DFT results

crystal & space group & system & measured & functional & remark & ΔE$_f$ [eV per atom] \\
\hline
VTa & Cmmm & - & - & PBEsol & - & 0.09 \\
Pb$_5$HgS$_3$Te$_3$ & P3m1 & - & - & PBE & - & -0.27 \\
CuZnO$_2$ & P3m1 & - & - & PBE & - & -0.91 \\
ordered Ga$_{0.5}$Al$_{0.5}$Sb & Pmc2$_1$ & - & - & MACE-MPA-0 (machine-learned potential) & - & -0.17 \\
YAl$_3$C$_3$ & P6$_3$/mmc & - & - & PET-OMAD-S (machine-learned potential) & - & -0.33 \\
KLaZr$_2$O$_6$ & P4/mmm & - & - & r2SCAN & doubtful: it includes the strain energy of another functional's geometry & -3.54 \\
SiO$_2$ & Ima2 & - & SiO2 (P3221): formation enthalpy -910.6 kJ/mol (298.15 K, CODATA key value) & LDA & doubtful: it includes the strain energy of another functional's geometry & -3.13 \\
InGaS2 & P-6m2 & - & - & PBE+D3 & - & -0.67 \\
SrLa2Hf3O9 & P-3m1 & - & - & PBEsol & doubtful & -3.33 \\
Y$_2$InN$_3$ & P$\bar{3}$m1 & - & - & PBEsol & - & -1.18 \\
NbReS$_4$ & - & atomically thin sheet & - & PET-MAD-S 1.6 (machine-learned potential) & - & -0.94 \\
Ag$_6$GaSb & Pmm2 & - & - & PBEsol & - & 0.00 \\
MnRuCo$_2$Sn$_2$ & P$\bar{3}$m1 & - & - & PET-OMat-S (machine-learned potential) & - & -0.06 \\
Cu$_3$NbO$_4$ & P$\bar{4}$3m & - & - & MACE-MPA-0+D3(BJ) (machine-learned potential) & - & -0.79 \\
ordered In$_{0.8}$Al$_{0.2}$P$_{0.4}$As$_{0.6}$ & I$\bar{4}$m2 & - & - & r2SCAN & - & -0.43 \\
Mg$_8$Ni$_3$In & P$\bar{3}$c1 & - & - & PBE & - & -0.13 \\
ordered Zr$_{0.5}$Ti$_{0.5}$S$_2$ & P2$_1$2$_1$2 & - & - & PET-OMat-S (machine-learned potential) & - & -1.30 \\
MgCr4Se8 & R3m & - & - & PBE & - & -0.57 \\
InAs & P6$_3$/mmc & - & InAs (ZnS type, F-43m): formation enthalpy -57.7 kJ/mol (298 K) & PBEsol & - & -0.02 \\
SrZrO$_3$ & Imma & - & SrZrO3 (Pnma): formation enthalpy -1767.3 kJ/mol (298 K) & MS2 & doubtful: it includes the strain energy of another functional's geometry & -3.49 \\
GaB$_2$N$_3$ & Imm2 & - & - & PBEsol & - & -0.92 \\
Pb$_3$ZnO$_4$ & P4/mmm & - & - & rVV10 & - & -1.14 \\
Cs2AuScCl6 & P-3m1 & - & - & PET-OMat-S (machine-learned potential) & - & -1.84 \\
Li$_4$SbNbO$_6$ & C2 & - & - & PBE & - & -2.06 \\
SrFe$_2$As$_2$ & I4/mmm & - & - & SevenNet-0 (machine-learned potential) & - & -0.59 \\
Hf4Al2CN & P-3m1 & - & - & PBEsol & - & -0.98 \\
BaPbZr$_2$O$_6$ & I$\bar{4}$2m & - & - & PBE & doubtful: it includes the strain energy of another functional's geometry & -2.87 \\
NaCuCl$_2$ & Amm2 & - & - & PET-OMAD-S (machine-learned potential) & - & -0.99 \\
ordered Sn$_{0.5}$Si$_{0.5}$S$_2$ & C2 & - & - & LDA & - & -0.47 \\
CaHgGeSe3 & P-6 & - & - & PBEsol & - & -0.52 \\
Y$_3$Ag$_2$AuMg$_3$ & Amm2 & - & - & PET-OMAD-S (machine-learned potential) & - & -0.23 \\
CaLaTi$_2$O$_6$ & Fm$\bar{3}$m & - & - & r2SCAN & doubtful: it includes the strain energy of another functional's geometry & -3.49 \\